Simulation summary

| Formula | Symmetry | Functional | Result | experimental value |
|---|---|---|---|---|
| Mg3CdTe4 | P-43m | hybrid DFT (HSE06) | calculated Eg (direct) 2.76 eV | Mg3CdTe4 (alloy, F-43m): band gap 2.8 eV (film) |
| Cd4TeSe3 | Pmm2 | hybrid DFT (HSE06) | calculated Eg (direct) 1.28 eV | - |
| orthorhombic LiInC₂N₄ | Pbcn | r²SCANh | calculated Eg (direct) 4.23 eV; bandgap calculated with spin–orbit coupling (SOC) 4.23 eV; volumetric mass density 3.55 g/cm³; ΔE vs. competing phases -21 meV atom⁻¹ | - |
| Al2S3 | R-3m | hybrid DFT (HSE06) | calculated Eg (direct) 2.71 eV | Al2S3 (P61): band gap 4.1 eV |
| K3VO4 | I-42m | hybrid DFT (HSE06) | calculated Eg (direct) 5.19 eV; volumetric mass density 2.38 g/cm³; ΔE vs. competing phases 50 meV atom⁻¹ | - |
| tetragonal cadmium zinc telluride Cd₃ZnTe₄ | I4̄2m | HSE06+D3 | calculated Eg (direct) 1.83 eV; bandgap calculated with spin–orbit coupling (SOC) 1.52 eV; volumetric mass density 5.95 g/cm³; ΔE vs. competing phases 2 meV atom⁻¹ | - |
| olivine-type Mg₂SiS₄ | - | hybrid DFT (HSE06) | calculated Eg (direct) 4.03 eV; volumetric mass density 2.43 g/cm³; ΔE vs. competing phases -30 meV atom⁻¹ | - |
| orthorhombic RuZnLaSr₃O₈ | Amm2 | hybrid DFT (HSE06) | calculated Eg (direct) 2.57 eV; bandgap calculated with spin–orbit coupling (SOC) 2.54 eV | - |
| tetragonal AlInAuCuSe₄ | I4̄ | HSE06+D3 | calculated Eg (direct) 1.07 eV; bandgap calculated with spin–orbit coupling (SOC) 1.02 eV; volumetric mass density 6.35 g/cm³ | - |
| cubic gallium aluminum phosphide Ga₃AlP₄ | P4̄3m | hybrid DFT (HSE06) | calculated Eg (direct) 2.33 eV; bandgap calculated with spin–orbit coupling (SOC) 2.27 eV; volumetric mass density 3.66 g/cm³; ΔE vs. competing phases 4 meV atom⁻¹ | - |
| α-TeO2 | P41212 | hybrid DFT (HSE06) | calculated Eg (direct) 4.24 eV; bandgap calculated with spin–orbit coupling (SOC) 4.08 eV | smallest direct gap 3.79 eV (alpha-TeO2 (paratellurite), powder, diffuse reflectance spectroscopy), optical gap 3.5 eV |
| half-Heusler RhScTe | - | hybrid DFT (HSE06) | calculated Eg (direct) 0.99 eV; bandgap calculated with spin–orbit coupling (SOC) 0.91 eV | - |